Computed values

FePtNi6 (Fm-3m) was studied in WC, where its DOS within ~0.2 eV of E_F equals 1.116 states/eV per atom, its electron spin polarization in an energy window around E_F equals -69.41 % and its largest on-site spin moment equals 3.046 μB.
Within GGA-PBEsol, InGa2Al2N5 (R3m, #160) (-2.4% biaxial strain in the (11-20) plane) is found to have a cell volume per atom of 11 Å3/atom.
Within GGA-PBE, InGaN2 (P-4m2) (+3.6% shear strain between [110] and [001]) is found to have an energy difference ΔE with respect to the unstrained lattice of 5.578 meV per atom and a shearing stress of 3.565 GPa.
Experimentally, SiO2 (P3121) has a volume of 12.58 Å³/atom (298 K, diffraction). α-quartz SiO2 (P3121) was studied in Tersoff (force field), where its cell volume per atom equals 14 Å3/atom.
Sr2CaO3 (P-3m1, #164) was studied in HSEsol, where its calculated band gap E_g equals 4.8 eV.
Within LAK, a sheet of ZrTiS6 (+3% biaxial strain in its plane) (remark: doubtful) is found to have an EA of 5.0 eV.
Ge4S2SeTe (Pm, #6) was studied in HSE06@PBE, where its calculated minimum direct energy gap equals 1.138 eV.
Measurements on unstrained GdAlO3 (Pnma) find an ordered moment of 6.1 μB (for Gd, below 0.83 of the Néel temperature, neutron diffraction). GdAlO3 (P3m1, #156) (on the lattice of GdScO3) was studied in DFT-LDA, where its largest on-site spin moment equals 6.766 μB.
Ca3Sn2O7 (Cmcm) was studied in MACE-MPA-0 (machine-learned potential), where its highest Γ-point phonon frequency of the simulation cell equals 695.7 cm^-1.
Within GGA-PBEsol, ZnBi2TiO6 (R3, #146) (remark: without LO-TO splitting) is found to have a highest Γ-point phonon frequency of 672 cm^-1.
Within r2SCAN meta-GGA, HfTaTiO6 (Imm2) is found to have an E_f of -3.2 eV per atom.
AgCuPdSb (F-43m, #216) was studied in r2SCAN meta-GGA (remark: without LO-TO splitting), where its highest Γ-point phonon frequency equals 138 cm^-1.